DFT results

When ordered Cd0.5Zn0.5Se0.25Te0.75 (R3m, rhombohedral) is calculated with HSE06, the m_e* is 0.13 m₀.
We ran AM05 on Al4CuO8Sc (R3m, rhombohedral) and found that its average volume per atom is 9.8 A^3/atom.
Experiment gives Ga2O3 (C2/m) at ambient pressure a volume of 10.44 Å³/atom (273 K, diffraction). We ran GFN1-xTB (tight binding) on β-Ga2O3 (C2/m) (at 15 GPa) and found that its average volume per atom is 10.1 A^3/atom.
We ran r²SCAN on AlAs4GaInY (Pm, monoclinic) and found that its average volume per atom is 26.8 A^3/atom.